First-principles data

rock-salt PaN | r2SCAN | Poisson's ratio ν$_{H}$ in the Hill approximation 0.315 | longitudinal wave velocity of the polycrystalline aggregate 5.208 km s⁻¹ | speed of sound (shear waves, polycrystal) 2.708 km s⁻¹ | elastic Debye temperature θ$_{D}$ 364.9 K
rock-salt YN (space group Fm-3m) | optB86b-vdW | Poisson's ratio ν$_{H}$ in the Hill approximation 0.198 | longitudinal wave velocity of the polycrystalline aggregate 7.566 km s⁻¹ | speed of sound (shear waves, polycrystal) 4.643 km s⁻¹ | elastic Debye temperature θ$_{D}$ 625.5 K
CsHgF3 (space group Pm-3m), on the lattice of CsPbF3 | PBEsol | Poisson's ratio ν$_{H}$ in the Hill approximation 0.290 | longitudinal wave velocity of the polycrystalline aggregate 2.634 km s⁻¹ | speed of sound (shear waves, polycrystal) 1.432 km s⁻¹ | elastic Debye temperature θ$_{D}$ 168.9 K
cubic CdS (space group F$\bar{4}$3m) | PBEsol | Poisson's ratio ν$_{H}$ in the Hill approximation 0.370 | longitudinal wave velocity of the polycrystalline aggregate 4.185 km s⁻¹ | speed of sound (shear waves, polycrystal) 1.903 km s⁻¹ | elastic Debye temperature θ$_{D}$ 219.0 K; vs measured: CdS (P63mc): Poisson's ratio = 0.38, longitudinal speed of sound = 4.25 km/s (single crystal, low temperature, resonant Brillouin scattering), transverse speed of sound = 1.76 km/s, Debye temperature = 215 K (from elastic constants, low-temperature limit, T = 0)
KNbO3 (space group Pm-3m) | PBE | Poisson's ratio ν$_{H}$ in the Hill approximation 0.232 | longitudinal wave velocity of the polycrystalline aggregate 8.453 km s⁻¹ | speed of sound (shear waves, polycrystal) 4.991 km s⁻¹ | elastic Debye temperature θ$_{D}$ 699.4 K
diamond-cubic Ge (space group Fd-3m) | r2SCAN | Poisson's ratio ν$_{H}$ in the Hill approximation 0.200 | empirically estimated Vickers hardness 8.295 GPa | longitudinal wave velocity of the polycrystalline aggregate 5.276 km s⁻¹ | speed of sound (shear waves, polycrystal) 3.230 km s⁻¹ | elastic Debye temperature θ$_{D}$ 373.8 K; vs measured: Poisson's ratio = 0.278 (close to -s12/s11, cube-axis value), microindentation hardness = 7.644 GPa, longitudinal speed of sound = 5400 m/s, transverse speed of sound = 3.1 km/s (293 K), Debye temperature = 373 K (compiled low-temperature limit)
antiperovskite SnYb$_{3}$O | PBE | Poisson's ratio ν$_{H}$ in the Hill approximation 0.166 | longitudinal wave velocity of the polycrystalline aggregate 3.640 km s⁻¹ | speed of sound (shear waves, polycrystal) 2.305 km s⁻¹ | elastic Debye temperature θ$_{D}$ 271.6 K
cubic TaZnO$_{3}$ (space group Pm$\bar{3}$m) | vdW-DF | Poisson's ratio ν$_{H}$ in the Hill approximation 0.351 | longitudinal wave velocity of the polycrystalline aggregate 6.043 km s⁻¹ | speed of sound (shear waves, polycrystal) 2.892 km s⁻¹ | elastic Debye temperature θ$_{D}$ 412.6 K
GeZrO3 (space group Pm-3m), on the lattice of SnZrO3 | RPBE | Poisson's ratio ν$_{H}$ in the Hill approximation 0.304 | longitudinal wave velocity of the polycrystalline aggregate 6.416 km s⁻¹ | speed of sound (shear waves, polycrystal) 3.403 km s⁻¹ | elastic Debye temperature θ$_{D}$ 461.0 K
cubic HfC (space group Fm$\bar{3}$m), in the unit cell of TaC | PBE | Poisson's ratio ν$_{H}$ in the Hill approximation 0.237 | longitudinal wave velocity of the polycrystalline aggregate 6.931 km s⁻¹ | speed of sound (shear waves, polycrystal) 4.067 km s⁻¹ | elastic Debye temperature θ$_{D}$ 599.4 K; vs measured: unstrained HfC (Fm-3m): Debye temperature = 549 K (calorimetric, per gram-atom basis, average or preferred value, low-temperature heat capacity); unstrained HfC (cubic, Fm-3m): Poisson's ratio = 0.18
Heusler SnHfRu$_{2}$ (space group Fm$\bar{3}$m) | PBEsol | Poisson's ratio ν$_{H}$ in the Hill approximation 0.275 | longitudinal wave velocity of the polycrystalline aggregate 5.429 km s⁻¹ | speed of sound (shear waves, polycrystal) 3.026 km s⁻¹ | elastic Debye temperature θ$_{D}$ 397.1 K
cubic ordered K$_{2}$Te$_{0.75}$Se$_{0.25}$ (space group Pm$\bar{3}$m) | PBE | Poisson's ratio ν$_{H}$ in the Hill approximation 0.278 | longitudinal wave velocity of the polycrystalline aggregate 3.102 km s⁻¹ | speed of sound (shear waves, polycrystal) 1.721 km s⁻¹ | elastic Debye temperature θ$_{D}$ 160.9 K
Sc3PbC (space group Pm-3m) | r2SCAN | Poisson's ratio ν$_{H}$ in the Hill approximation 0.184 | longitudinal wave velocity of the polycrystalline aggregate 5.845 km s⁻¹ | speed of sound (shear waves, polycrystal) 3.638 km s⁻¹ | elastic Debye temperature θ$_{D}$ 448.2 K
cubic NbLaO$_{3}$ (space group Pm$\bar{3}$m) | PBEsol | Poisson's ratio ν$_{H}$ in the Hill approximation 0.404
cubic CsBr (space group Pm$\bar{3}$m), in the unit cell of CsCl | PBE+D3(BJ) | Poisson's ratio ν$_{H}$ in the Hill approximation 0.272 | longitudinal wave velocity of the polycrystalline aggregate 3.007 km s⁻¹ | speed of sound (shear waves, polycrystal) 1.682 km s⁻¹ | elastic Debye temperature θ$_{D}$ 169.9 K; vs measured: unstrained CsBr (CsCl structure, Pm-3m): longitudinal speed of sound = 2.464 km/s (polycrystal, derived from elastic constants and density, VRH average); unstrained CsBr (CsCl type, Pm-3m): transverse speed of sound = 1.413 km/s (single crystal, 286 K, Hill average of single-crystal constants, ultrasonic pulse); unstrained CsBr (Pm-3m): Poisson's ratio = 0.259 (polycrystal, 300 K, Hill average computed from single-crystal elastic constants), Debye temperature = 136 K (from elastic constants)
rock-salt BaS | PBEsol | Poisson's ratio ν$_{H}$ in the Hill approximation 0.260 | longitudinal wave velocity of the polycrystalline aggregate 4.354 km s⁻¹ | speed of sound (shear waves, polycrystal) 2.480 km s⁻¹ | elastic Debye temperature θ$_{D}$ 258.2 K
cubic AlInO$_{3}$ (space group Pm$\bar{3}$m) | r2SCAN+rVV10 | Poisson's ratio ν$_{H}$ in the Hill approximation 0.284 | longitudinal wave velocity of the polycrystalline aggregate 7.388 km s⁻¹ | speed of sound (shear waves, polycrystal) 4.058 km s⁻¹ | elastic Debye temperature θ$_{D}$ 629.8 K
rock-salt InN, in the unit cell of ScN | PBE | Poisson's ratio ν$_{H}$ in the Hill approximation 0.288 | longitudinal wave velocity of the polycrystalline aggregate 7.039 km s⁻¹ | speed of sound (shear waves, polycrystal) 3.839 km s⁻¹ | elastic Debye temperature θ$_{D}$ 564.3 K; vs measured: unstrained InN (P63mc): Debye temperature = 660 K (298 K)
rock-salt ScN (space group Fm-3m) | r2SCAN | Poisson's ratio ν$_{H}$ in the Hill approximation 0.188 | longitudinal wave velocity of the polycrystalline aggregate 10.13 km s⁻¹ | speed of sound (shear waves, polycrystal) 6.281 km s⁻¹ | elastic Debye temperature θ$_{D}$ 914.3 K; vs measured: Debye temperature = 721 K
cubic WK$_{2}$Cl$_{6}$ (space group Fm$\bar{3}$m) | PBE | Poisson's ratio ν$_{H}$ in the Hill approximation 0.298 | longitudinal wave velocity of the polycrystalline aggregate 2.526 km s⁻¹ | speed of sound (shear waves, polycrystal) 1.355 km s⁻¹ | elastic Debye temperature θ$_{D}$ 148.6 K
rock-salt GaN (space group Fm$\bar{3}$m) | LDA | Poisson's ratio ν$_{H}$ in the Hill approximation 0.226 | longitudinal wave velocity of the polycrystalline aggregate 7.852 km s⁻¹ | speed of sound (shear waves, polycrystal) 4.670 km s⁻¹ | elastic Debye temperature θ$_{D}$ 732.4 K; vs measured: GaN (P63mc): Poisson's ratio = 0.255 (isotropic average of measured elastic constants), transverse speed of sound = 4.44 km/s (from the single-crystal elastic constants); GaN (wurtzite, P63mc): longitudinal speed of sound = 8 km/s, Debye temperature = 600 K
ε-FeSi-type NiSi | PBE | Poisson's ratio ν$_{H}$ in the Hill approximation 0.381 | longitudinal wave velocity of the polycrystalline aggregate 6.218 km s⁻¹ | speed of sound (shear waves, polycrystal) 2.728 km s⁻¹ | elastic Debye temperature θ$_{D}$ 405.9 K; vs measured: NiSi (Pnma): Debye temperature = 497 K (single crystal, calorimetric, T^3 term of the low-temperature specific heat)
cubic perovskite AlYO$_{3}$ | r2SCAN | Poisson's ratio ν$_{H}$ in the Hill approximation 0.221 | longitudinal wave velocity of the polycrystalline aggregate 8.885 km s⁻¹ | speed of sound (shear waves, polycrystal) 5.319 km s⁻¹ | elastic Debye temperature θ$_{D}$ 814.0 K; vs measured: AlYO3 (Pnma): longitudinal speed of sound = 8.13 km/s (at room temperature, from the elastic moduli and density); AlYO3 (perovskite structure, Pnma): transverse speed of sound = 4.57 km/s (polycrystal)
cubic ordered InAs$_{0.75}$P$_{0.25}$ (space group P$\bar{4}$3m) | r2SCAN | Poisson's ratio ν$_{H}$ in the Hill approximation 0.286 | empirically estimated Vickers hardness 4.555 GPa | longitudinal wave velocity of the polycrystalline aggregate 4.340 km s⁻¹ | speed of sound (shear waves, polycrystal) 2.376 km s⁻¹ | elastic Debye temperature θ$_{D}$ 260.4 K